Simulation summary

We ran PBEsol on a (100)-oriented Al6Ga surface (space group C2/m, No. 12) (t_film = 4.7 Å) and found that its surface energy per unit area is 1.03 J m-2.

When a (001)-oriented AlLiO2 surface (space group P41212, No. 92) (t_film = 7.8 Å) is calculated with LAK, the ionization potential (IP) is 6.67 eV.

When cubic perovskite RuBaO3 (space group Pm-3m, No. 221) is calculated with PBEsol, the cell length a is 3.989 angstrom, the density is 7.492 g cm⁻³, the mean nearest-neighbour (NN) spacing is 2.160 angstrom and the average bond length from Ru to its 6 closest atoms is 1.995 angstrom. In the lab, it shows a = 4.006 Å (powder X-ray diffraction).

We ran r2SCAN+rVV10 on a (110)-oriented B2 GaCo surface (t_film = 6.1 Å) and found that its near-Fermi-level density of states (DOS, window half-width ≈ 0.2 eV) is 0.846 states/eV per atom.